Computed values

Compound	Symmetry	Case	Functional	Result	experiment
Sc5AgS8	F-43m	-	HSE06	calculated direct band gap 2.410 eV	-
BCdMg$_2$N$_3$	#194	in the unit cell of Mg$_2$ZnBN$_3$	HSE06	calculated direct band gap 0.498 eV	-
SnO	Pmn21	+2% biaxial strain in the (001) plane	r2SCAN+rVV10	calculated direct band gap 2.575 eV	unstrained SnO (P4/nmm): smallest direct gap 2.5 eV
Al$_4$PSb$_3$	#121	-	DD-RSH-CAM	calculated direct band gap 1.655 eV	-
rubidium auride	#225	in the unit cell of CsAu	rSCAN	calculated direct band gap 2.756 eV	-
half-Heusler BiPdSc	-	-	PBEsol	calculated direct band gap 0.366 eV	-
Pb2Zn3S2Se3	R3m	-	r2SCAN+rVV10	calculated direct band gap 1.236 eV	-
CaIn2As2	R-3m	-	GW (G0W0@r2SCAN)	calculated direct band gap 0.480 eV	-
AlGa$_3$PSb$_3$	#25	-	HSE06	calculated direct band gap 0.852 eV; m$_h$* (harmonic average over directions) 0.134 m0; G$_{VRH}$ 37.96 GPa; aggregate Young's modulus Y (VRH) 94.26 GPa; isotropic Poisson ratio (VRH) 0.242; H$_V$ (empirical estimate) 5.732 GPa	-
As$_2$Ba$_3$O$_8$	#166	-	HSE06	calculated direct band gap 6.487 eV	-
antimony sulfide	#14	biaxially strained by +1.6% in the (010) plane	r2SCAN+D3(BJ)	calculated direct band gap 1.959 eV	unstrained Sb2S3 (Pnma): smallest direct gap 1.72 eV (single crystal, direct, optical absorption)
AlN$_3$Sc$_2$	#71	-	M05-2X	calculated direct band gap 5.941 eV	-
Ca4AsBiO	I4mm	-	M05-2X	calculated direct band gap 4.636 eV	-
calcite-type cadmium carbonate	-	-	M08-HX	calculated direct band gap 8.806 eV	-
orthorhombic perovskite lanthanum scandate	-	(001)-plane biaxial strain: +1.6%, cell clamped out of plane	evGW0@PBEsol	calculated direct band gap 7.197 eV	unstrained LaScO3 (Pnma): band gap 6.0 eV (onset of optical conductivity)
GaLiO$_6$Si$_2$	#21	in the unit cell of LiAlSi$_2$O$_6$	SCAN	calculated direct band gap 5.408 eV	-
Ba$_2$CaCl$_6$	#189	in the unit cell of Ba$_2$SrCl$_6$	PBE0-1/3+SOC	calculated direct band gap 6.968 eV	-
tin disulfide	#227	under uniaxial strain of -2.4% in the [001] direction	PBEsol	calculated direct band gap 0.990 eV	unstrained SnS2 (CdI2 type (C6), P-3m1): smallest direct gap 2.88 eV (direct transition, optical absorption)
GeO$_6$Sc$_2$Zn	#148	-	HSE06	calculated direct band gap 5.803 eV	-
ZnGa2SnN4	I-42m	on the lattice of ZnGa2GeN4	PBEsol0	calculated direct band gap 3.017 eV	-
Be$_2$Hg$_2$MgS$_5$	#44	-	GW (G0W0@PBEsol)	calculated direct band gap 1.578 eV	-
As$_4$CaMg$_5$	#164	biaxially strained by -1.5% in the (10$\bar{1}$0) plane	HSE06	calculated direct band gap 1.990 eV; strain energy E$_s$ 3.194 meV atom⁻¹; direction-averaged in-plane stress σ$_{ip}$ (positive for tension) -1.572 GPa	-
BMgN$_3$Sr$_2$	#123	-	r2SCANh	calculated direct band gap 1.787 eV	-
Al$_2$BaSe$_4$	#66	in the unit cell of BaAl$_2$S$_4$	MS0	calculated direct band gap 3.567 eV	-
TaN	I41md	+2.4% biaxial strain in the (001) plane, other dimensions held	HSEsol	calculated direct band gap 1.188 eV	-
Br$_4$CsInRb$_2$	#10	under uniaxial strain of +3.6% in the [010] direction	TASK	calculated direct band gap 4.933 eV	-
H2SO4	C2/c	-	HSE06+D3(BJ)	calculated direct band gap 8.707 eV	-
RbK2LaCl6	R3	-	PBEsol	calculated direct band gap 4.857 eV	-
Be$_5$MgS$_2$Te$_4$	#156	-	PBEsol+D3(BJ)	calculated direct band gap 0.853 eV	-
PTeS2	P1	-	HISS	calculated direct band gap 1.932 eV	-
Ge$_5$Si	#156	under uniaxial strain of -0.8% in the [0001] direction	GLLB-SC	calculated direct band gap 0.606 eV	-
MgPb$_3$Se$_6$Sn$_2$	#156	-	TASK	calculated direct band gap 0.830 eV	-